When Sn3Si2 in Imm2 (+0.5% uniaxial strain along [010]) is calculated with HSE12s, the strain energy per atom is 0.221 meV atom⁻¹ and the uniaxial tensile stress (negative in compression) is 0.503 GPa.
When ZnS in P6₃mc is calculated with SevenNet-0 (machine-learned potential), the V/N is 20.2 Å³/atom. Experiment gives it a volume of 19.78 Å³/atom (16-layer polytype, diffraction).
We ran r2SCAN meta-GGA on ZnSe in Fm3̄m (+1% biaxial strain parallel to (001)) and found that its V/N is 19.0 Å³/atom. In the lab, unstrained ZnSe (F-43m) shows a volume of 22.76 Å³/atom (diffraction).
When In₂AlSb₃ in P3m1 (at the lattice parameters of In₂GaSb₃) is calculated with HSE12, the computed bandgap is 1.13 eV.